{"compound": "rock salt MgSe", "method": "GW (G0W0@PBE)", "calculated minimum vertical band gap [eV]": 3.856, "experimental value": "MgSe (zincblende, F-43m): band gap 4.0 eV"}
{"compound": "Ca2SnSe3", "space_group": "P-3m1", "method": "PET-OMAD-S (machine-learned potential)", "G_VRH [GPa]": 30.00, "VRH Young's modulus [GPa]": 75.18, "elastic stiffness coefficient c11 [GPa]": 85.85, "elastic stiffness coefficient c12 [GPa]": 26.42, "elastic stiffness coefficient c13 [GPa]": 37.53, "elastic stiffness coefficient c33 [GPa]": 82.00}
{"compound": "PbSrF₆", "space_group": "P312, no. 149", "system": "using the SrSnF₆ cell parameters", "method": "GGA-PBEsol", "remark": "without LO-TO splitting", "highest phonon wavenumber at q = 0 (without LO–TO splitting) [cm⁻¹]": 531}
{"compound": "PbSn₄", "space_group": "I4/m, no. 87", "method": "r²SCAN", "remark": "without LO-TO splitting", "highest phonon wavenumber at q = 0 (without LO–TO splitting) [cm⁻¹]": 70}
{"compound": "InZnPt", "space_group": "F4̄3m, no. 216", "method": "DFT-LDA", "formation energy from the elements [eV/atom]": -0.38}
{"compound": "RuNbSi", "space_group": "I4mm, no. 107", "method": "PET-OMat-S (machine-learned potential)", "bulk elastic modulus [GPa]": 204}
{"compound": "Ga₃InP₄", "space_group": "P3m1, no. 156", "method": "r²SCAN", "remark": "doubtful", "c-axis κ_lat at 300 K [W m⁻¹ K⁻¹]": 36.84}
{"compound": "In₄BP₄Sb", "space_group": "R3m, no. 160", "system": "under 3 GPa pressure", "method": "SevenNet-l3i5 (machine-learned potential)", "remark": "doubtful: it relaxed to a cell whose proportions differ from the given one's by over 8%", "mean atomic volume [Å³ per atom]": 23.3}
{"compound": "SnAg₄", "space_group": "C2/m, no. 12", "method": "GGA-PBEsol", "formation energy from the elements [eV/atom]": -0.03}
{"compound": "Cu2GeSTeSe", "space_group": "P21", "method": "GGA-PBEsol", "lowest zone-center optical phonon frequency (negative if imaginary) [cm⁻¹]": 44.67}
{"compound": "SnPS₃", "space_group": "R3̄, no. 148", "system": "uniaxially strained by -2% along [112̄0]", "method": "DD-r2SCANH", "calculated VBM–CBM gap [eV]": 2.29}
{"compound": "CuNiPdHf", "space_group": "Pmmm, no. 47", "method": "MS-PBEl", "electronic DOS in a window of about ±0.2 eV centered on the Fermi energy [states/eV per atom]": 0.714, "average electron speed at the Fermi level [10⁵ m/s]": 3.046}
{"compound": "orthorhombic NiGe", "system": "uniaxially strained by -3% along [010]", "method": "r²SCAN", "mean atomic volume [Å³ per atom]": 13.2, "experimental value": "unstrained NiGe (Pnma): volume 13.40 Å³/atom (diffraction)"}
{"compound": "TiHf₂Te₆", "space_group": "C2/m, no. 12", "method": "r2SCAN+rVV10", "electronic DOS in a window of about ±0.2 eV centered on the Fermi energy [states/eV per atom]": 0.275}
{"compound": "MgPdPtZr", "space_group": "F4̄3m, no. 216", "method": "GGA-PBEsol", "formation energy from the elements [eV/atom]": -0.84}
{"compound": "AgGaSO5", "space_group": "C2/c", "method": "GGA-PBEsol", "lowest zone-center optical phonon frequency (negative if imaginary) [cm⁻¹]": 42.81, "one-third of the trace of the high-frequency dielectric tensor": 3.684, "isotropically averaged refractive index n(λ → ∞)": 1.919}
{"compound": "Mg2Zn2S3Se", "space_group": "Pm", "system": "-1.6% uniaxial strain along [010]", "method": "GLLB-SC", "calculated VBM–CBM gap [eV]": 3.90}
{"compound": "VCa₅O₆", "space_group": "C2/m, no. 12", "method": "r²SCAN", "remark": "not the ground state; without LO-TO splitting", "highest phonon wavenumber at q = 0 (without LO–TO splitting) [cm⁻¹]": 491}
{"compound": "Zr₅Te", "space_group": "Cmmm, no. 65", "system": "under 8 GPa pressure", "method": "HISS", "electronic DOS in a window of about ±0.2 eV centered on the Fermi energy [states/eV per atom]": 0.904}
{"compound": "V₂HfC₂", "space_group": "R3̄m, no. 166", "method": "r2SCAN-L", "calculated VBM–CBM gap [eV]": 0.00}
{"compound": "AuSiAs", "space_group": "R3m, no. 160", "method": "optB88-vdW", "remark": "without LO-TO splitting", "highest phonon wavenumber at q = 0 (without LO–TO splitting) [cm⁻¹]": 472}
{"compound": "HfZr2Zn3Al6", "space_group": "C2/m", "method": "PET-MAD-S 1.6 (machine-learned potential)", "mean atomic volume [Å³ per atom]": 16.5}
{"compound": "PtSrP", "space_group": "P6̄m2, no. 187", "method": "GGA-PBEsol", "formation energy from the elements [eV/atom]": -1.12}
{"compound": "MgBi2HfO6", "space_group": "R3", "system": "+4.5% shear strain between [11-20] and [0001]", "method": "HSE", "calculated minimum vertical band gap [eV]": 4.456, "energy relative to the unstrained structure [meV/atom]": 2.602, "shear stress component [GPa]": 1.210}